Simulation summary

1. orthorhombic gadolinium cobalt nickel boride (Gd3Co7Ni2B6) (space group Cmmm): a learned potential, quasi-harmonic to first order, on a structure that the potential relaxed and DFT didn't thermal expansion coefficient along the c axis at 300 K from a machine-learned potential 13.4 ×10⁻⁶ K⁻¹
2. hexagonal magnesium iridium germanide (Mg2Ir3Ge) (space group P63/mmc): PBEsol, Reuss's bound at 300 K Reuss lower bound on the bulk modulus at T = 300 K from GGA-PBEsol 177 GPa
3. tetragonal BaZnSbF (space group P4/nmm): r²SCAN+rVV10 net magnetization 0.0 μB/atom
4. hexagonal molybdenum gallium aluminum boride (Mo2GaAlB4) (space group P-6m2): r²SCAN D_calc 6.67 g cm⁻³, cohesive energy E_c 5.49 eV/atom, DOS at E_F 0.365 per eV per atom
5. cubic lithium palladium germanide (Li4Pd7Ge6) (space group Im-3m): r²SCAN theoretical band-gap energy 0.0 eV
6. TiMoB4 (space group P6/mmm): r²SCAN net magnetization 0.0 μB/atom
7. orthorhombic PtP2H2 (space group Pbca): r²SCAN electronic contribution to the dielectric constant 9.56
8. orthorhombic zirconium diiodide (space group Pmn21): rev-vdW-DF2 cell volume per atom 32 A^3/atom [lab value: volume 31.73 Å³/atom (diffraction)]
9. zircon-type lutetium phosphate (space group I41/amd): DD-r²SCANH with spin-orbit coupling theoretical band-gap energy 9.9 eV [lab value: band gap 8.27 eV (approximate value)]
10. monoclinic barium indium bromide (BaIn2Br4) (space group P21/m): r²SCAN+rVV10 cell volume per atom 33 A^3/atom
11. Tl4BaV2O8 (space group I41/a): r²SCAN net magnetization 0.0 μB/atom
12. orthorhombic strontium nickel phosphide (SrNiP2) (space group Cmcm): HSE theoretical band-gap energy 0.0 eV